DFT results

Hg3Bi2S2Cl8 (#12) was studied in revPBE+D3, where its average volume per atom equals 27 Å3/atom. As measured, Hg3Bi2S2Cl8 (C2/m) has a volume of 26.40 Å³/atom (293 K, diffraction).
Within DFT-LDA, chalcopyrite cadmium germanium arsenide (#122) is found to have an elastic tensor component C33 of 86.5 GPa, an elastic tensor component C44 of 41.9 GPa and an elastic tensor component C66 of 41.2 GPa. Measurements on it find a C33 of 83.4 GPa (tetragonal, single crystal, 298 K), a C44 of 43.2 GPa (single crystal) and a C66 of 42.3 GPa (single crystal).
hexagonal lanthanum(III) bromide (#176) was studied in PBE0, where its theoretical bandgap energy equals 5.4 eV. In the lab, it shows a band gap of 5.3 eV.
BiCu3S3 (P212121) was studied in DFT (r2SCAN), where its theoretical min. direct gap equals 0.84 eV. As measured, BiCu3S3 (P212121) has a smallest direct gap of 1.18 eV (film, 80 K, optical absorption onset).
Ru3Ba4O10 (#64) was studied in r²SCAN0, where its average volume per atom equals 15 Å3/atom.
Within BLYP, Reuss's bound, as under hydrostatic pressure, rhombohedral bismuth (#166) is found to have a bulk elastic modulus of 8 GPa. Measurements on it find a bulk modulus of 34.2 GPa (at 4.2 K, from ultrasonic wave velocities, on a single crystal).
Within DFT (PBEsol), Pt5Se4 (#14) is found to have a lattice constant a of 6.573 angstrom, a b of 4.624 angstrom, a c-axis lattice parameter of 11.094 angstrom and a β of 101.40 °. In the lab, it shows a = 6.577, b = 4.61, c = 11.122 Å (X-ray diffraction, on the paper's own axes).
ZnErCsSe3 (#63) was studied in r²SCAN+D4, where its lattice constant a equals 4.106 angstrom, its b equals 15.943 angstrom and its c-axis lattice parameter equals 10.832 angstrom. In the lab, ZnErCsSe3 (Cmcm) shows a = 4.117, b = 15.816, c = 10.857 Å (153 K, diffraction, on the paper's own axes).